Simulation summary

| crystal | space group | case | functional | remark | result | observed |
|---|---|---|---|---|---|---|
| ScGa<sub>2</sub>AlO<sub>6</sub> | #146 | biaxially strained by -2.25% in the (0001) plane, cell otherwise fixed | MACE-MPA-0 (machine-learned potential) | - | energy difference ΔE with respect to the unstrained lattice 17.19 meV atom⁻¹; mean biaxial stress (tension positive) -12.77 GPa | - |
| SnSSe | #12 | [010] axis strained by -2.25%, remaining dimensions unchanged | PET-OMat-S+D3(BJ) (machine-learned potential) | - | energy difference ΔE with respect to the unstrained lattice 4.421 meV atom⁻¹; uniaxial stress σ (positive in tension) -2.707 GPa | - |
| ZrMoN<sub>2</sub> | #187 | (0001) plane strained biaxially by +3% | DFT (PBEsol) | - | density of states within about 0.2 eV of the Fermi energy 0.276 states/eV per atom; mean magnitude of the group velocity on the Fermi surface 2.288 10⁵ m/s; energy difference ΔE with respect to the unstrained lattice 33.72 meV atom⁻¹; mean biaxial stress (tension positive) 16.24 GPa | - |
| ordered Na<sub>0.75</sub>Li<sub>0.25</sub>S | #164 | biaxially strained by +2.4% in the (0001) plane, cell otherwise fixed | DFT-LDA | - | energy difference ΔE with respect to the unstrained lattice 6.245 meV atom⁻¹; mean biaxial stress (tension positive) 2.078 GPa | - |
| ZrTiSnSe<sub>6</sub> | - | atomically thin sheet, -1.2% equibiaxial in-plane strain | DFT (PBEsol) | - | CBM depth below vacuum 5.35 eV | - |
| matlockite-type BaFCl | P4/nmm | +0.8% biaxial strain in the (001) plane | PET-OMat-S (machine-learned potential) | - | energy difference ΔE with respect to the unstrained lattice 0.534 meV atom⁻¹; mean biaxial stress (tension positive) 0.426 GPa | - |
| TaSi<sub>3</sub>C<sub>2</sub>Ge<sub>2</sub> | #6 | - | DFT (PBE) | - | unit-cell parameter a 5.125 Å; cell length b 2.995 Å; unit-cell parameter c 7.627 Å; density 6.163 g/cm3; mean distance to the closest neighbouring atom 2.055 Å; cell angle beta (conventional cell) 90.50 degrees | - |
| ordered Ge<sub>0.25</sub>Si<sub>0.75</sub>O<sub>2</sub> | #12 | uniaxially strained by -1% along [001] | PET-MAD-S 1.6 (machine-learned potential) | - | V/N 8.1 A^3/atom | - |
| delafossite CuRhO<sub>2</sub> | #166 | - | DFT (PBE) | - | V/N 12.3 A^3/atom | volume 11.71 Å³/atom (diffraction) |
| ordered W<sub>0.5</sub>Mo<sub>0.5</sub>O<sub>2</sub> | #187 | uniaxially strained by +1% along [1-100] | GW (G0W0@PBEsol) | - | calculated smallest direct gap 1.999 eV | - |
| Eu<sub>2</sub>Rh<sub>9</sub>B<sub>6</sub> | #191 | - | PBE+U | - | net spin moment 0.80 Bohr magnetons per atom | - |
| ordered Hf<sub>0.5</sub>Zr<sub>0.5</sub>H<sub>2</sub> | #74 | - | r2SCAN meta-GGA | - | mean distance to the closest neighbouring atom 2.045 Å | - |
| BaSr<sub>2</sub>O<sub>3</sub> | #164 | P-3m1-ordered, unlike-pair fraction 17% | rigid-ion Morse (force field) | - | V/N 18.2 A^3/atom | - |
| NaTaO3 | R3c | - | r2SCAN meta-GGA | - | V/N 11.8 A^3/atom | NaTaO3 (Pnma): volume 11.74 Å³/atom (diffraction) |
| Ti2Si3C5 | R3m | - | SevenNet-l3i5+D3(BJ) (machine-learned potential) | without LO-TO splitting | highest Γ-point phonon frequency 894 cm^-1 | - |
| Cs<sub>2</sub>CdSeSO<sub>6</sub> | #166 | R-3m-ordered, unlike-pair fraction 0% | r2SCAN meta-GGA | - | V/N 18.3 A^3/atom | - |